Simulation summary

* tetragonal MoVN2 (molybdenum vanadium nitride) (#123), pressure: 20 GPa: GGA-PBE (remark: doubtful) N(E) within ~0.2 eV of EF 0.692 states/eV per atom
* trigonal WHfSe4 (tungsten hafnium selenide) (#156): rSCAN N(E) within ~0.2 eV of EF 0.276 states/eV per atom
* rock salt gadolinium nitride, pressure: 8 GPa: GGA-PBEsol N(E) within ~0.2 eV of EF 0.074 states/eV per atom, near-EF spin polarization 55.49 %, largest atomic spin magnetic moment 6.808 μB [experimental value: GdN (Fm-3m): ordered moment = 7 μB (film, 79.4 nm, for Gd, SQUID saturation magnetisation)]
* orthorhombic WMoO4 (tungsten molybdenum oxide) (#65): GGA-PBE N(E) within ~0.2 eV of EF 0.315 states/eV per atom